| Compound | Symmetry | System | experiment | Functional | Result |
|---|---|---|---|---|---|
| RuIr3 | C2/m | - | - | DFT-r2SCAN | length of lattice vector a 5.412 Å; cell parameter along the b axis 5.412 Å; unit-cell parameter c 8.123 Å |
| ordered SrSi0.25Ge0.75 | No. 25 | Zn-for-Ge substitution (site 3 of 3), site fraction 1/12 | - | DFT-r2SCAN | length of lattice vector a 4.174 Å; cell parameter along the b axis 4.819 Å; unit-cell parameter c 11.40 Å; ⟨dNN⟩ (dopant site, 2-fold coordination) 2.607 Å; change in average atomic volume 0.575 % |
| ordered NbAs0.375P0.625 | No. 38 | - | - | DFT-r2SCAN | length of lattice vector a 3.377 Å; cell parameter along the b axis 6.774 Å; unit-cell parameter c 23.19 Å |
| CsScMo2O8 | P-3m1 | W substituting for Mo, 1 in 6 | - | DFT-r2SCAN | length of lattice vector a 5.840 Å; unit-cell parameter c 8.081 Å; ⟨dNN⟩ (dopant site, 4-fold coordination) 1.776 Å; change in average atomic volume 0.138 % |
| CoNi3Cu2Al6 | No. 99 | Au-for-Ni substitution (site 2 of 3), dopant: Au, 16.7% | - | DFT-r2SCAN | length of lattice vector a 2.886 Å; unit-cell parameter c 17.92 Å; ⟨dNN⟩ (dopant site, 8-fold coordination) 2.631 Å; change in average atomic volume 3.113 % |
| Ba2CuGa7 | No. 21 | Sn-for-Ga substitution (site 1 of 5), site fraction 1/21 | - | DFT-r2SCAN | length of lattice vector a 6.369 Å; cell parameter along the b axis 6.388 Å; unit-cell parameter c 10.85 Å; ⟨dNN⟩ (dopant site, 4-fold coordination) 2.727 Å; change in average atomic volume 1.364 % |
| B4PAsSb2 | Pmm2 | Te substituting for As, 1 in 8 | - | DFT-r2SCAN | length of lattice vector a 3.520 Å; cell parameter along the b axis 3.525 Å; unit-cell parameter c 9.919 Å; ⟨dNN⟩ (dopant site, 4-fold coordination) 2.270 Å; change in average atomic volume 0.842 % |
| In2Ga3As4Sb | F222 | Zn substituting for In, 1 in 6 | - | DFT-r2SCAN | length of lattice vector a 5.837 Å; cell parameter along the b axis 5.839 Å; unit-cell parameter c 30.10 Å; ⟨dNN⟩ (dopant site, 4-fold coordination) 2.531 Å; change in average atomic volume -1.927 % |
| MnAu5Al | No. 123 | Co-for-Mn substitution, site fraction 1/4 | - | DFT-r2SCAN | length of lattice vector a 4.190 Å; unit-cell parameter c 6.992 Å; ⟨dNN⟩ (dopant site, 12-fold coordination) 2.889 Å; change in average atomic volume -0.647 % |
| hexagonal Fe3Sn | - | Cd-for-Fe substitution, site fraction 1/18 | - | DFT-r2SCAN | length of lattice vector a 5.557 Å; unit-cell parameter c 4.378 Å; ⟨dNN⟩ (dopant site, 12-fold coordination) 2.794 Å; change in average atomic volume 3.373 % |
| RuCoZn6 | No. 25 | - | - | DFT-r2SCAN | length of lattice vector a 4.184 Å; cell parameter along the b axis 5.206 Å; unit-cell parameter c 4.771 Å; ρ 8.826 g cm⁻³; avg. NN distance rNN 2.557 Å; average distance between Ru and its 12 nearest neighbours 2.648 Å |
| D019 MoCo3 | No. 194 | Cu-for-Mo substitution, dopant: Cu, 16.7% | - | DFT-PBEsol | length of lattice vector a 5.029 Å; unit-cell parameter c 4.029 Å; ⟨dNN⟩ (dopant site, 12-fold coordination) 2.503 Å; change in average atomic volume -0.428 % |
| palmierite-type strontium orthovanadate | - | - | a = 5.622, c = 20.115 Å (trigonal R-3m, 300 K, powder XRD) | DFT-r2SCAN | length of lattice vector a 5.618 Å; unit-cell parameter c 20.17 Å; ρ 4.453 g cm⁻³; avg. NN distance rNN 1.889 Å; average distance between V and its 4 nearest neighbours 1.712 Å |
| NbWO5 | No. 15 | - | - | DFT-r2SCAN | length of lattice vector a 8.464 Å; cell parameter along the b axis 6.086 Å; unit-cell parameter c 7.309 Å; ρ 6.982 g cm⁻³; avg. NN distance rNN 1.917 Å; ∠(a, c) of the conventional cell 115.7 degrees |
| hcp Co | P63/mmc | As substituting for Co, 1 in 36 | - | DFT-r2SCAN | length of lattice vector a 2.478 Å; unit-cell parameter c 4.028 Å; ⟨dNN⟩ (dopant site, 12-fold coordination) 2.517 Å; change in average atomic volume 1.190 % |
| Al7As2Sb5 | No. 160 | Pb-for-Al substitution (site 3 of 7), site fraction 1/21 | - | DFT-r2SCAN | length of lattice vector a 4.303 Å; unit-cell parameter c 73.40 Å; ⟨dNN⟩ (dopant site, 4-fold coordination) 2.883 Å; change in average atomic volume 1.831 % |
| Na2CdSiSe4 | I-4 | - | - | DFT-HSE06 | length of lattice vector a 6.594 Å; unit-cell parameter c 10.38 Å |
| K4ZnAsP | No. 160 | Rb-for-K substitution (next to 3 As, 6 K and 1 P), site fraction 1/16 | - | DFT-r2SCAN | length of lattice vector a 5.694 Å; unit-cell parameter c 26.60 Å; ⟨dNN⟩ (dopant site, 10-fold coordination) 3.741 Å; change in average atomic volume 0.798 % |
| Ba4SrAu | No. 11 | - | - | DFT-r2SCAN | length of lattice vector a 7.120 Å; cell parameter along the b axis 8.736 Å; unit-cell parameter c 10.67 Å; ρ 4.254 g cm⁻³; avg. NN distance rNN 3.444 Å; ∠(a, c) of the conventional cell 101.2 degrees |
| U3Sb4 | I-43d | Ge substituting for Sb, 12.5% Ge | - | DFT-PBEsol | length of lattice vector a 8.873 Å; ⟨dNN⟩ (dopant site, 9-fold coordination) 3.107 Å; change in average atomic volume -2.684 % |
| ZrAu2Al | No. 194 | - | - | DFT-r2SCAN | length of lattice vector a 4.422 Å; unit-cell parameter c 8.726 Å; ρ 11.51 g cm⁻³; avg. NN distance rNN 2.730 Å; separation of the closest pair of atoms 2.669 Å |
| Pd2TlSe3 | No. 164 | Cd-for-Tl substitution, site fraction 1/6 | - | DFT-r2SCAN | length of lattice vector a 7.443 Å; unit-cell parameter c 5.709 Å; ⟨dNN⟩ (dopant site, 6-fold coordination) 2.949 Å; change in average atomic volume -3.680 % |
| iron(II) pyroborate (Fe2B2O5) | No. 2 | - | a = 3.231, b = 6.157, c = 9.355 Å (single crystal, single-crystal diffraction, on the paper's own axes) | DFT-PBEsol | length of lattice vector a 3.062 Å; cell parameter along the b axis 6.475 Å; unit-cell parameter c 8.825 Å |
| ordered PbS0.4Se0.6 | No. 12 | In-for-Pb substitution (next to 6 Se), site fraction 1/15 | - | DFT-PBEsol | length of lattice vector a 7.349 Å; cell parameter along the b axis 4.252 Å; unit-cell parameter c 17.47 Å; ⟨dNN⟩ (dopant site, 6-fold coordination) 2.915 Å; change in average atomic volume -1.020 % |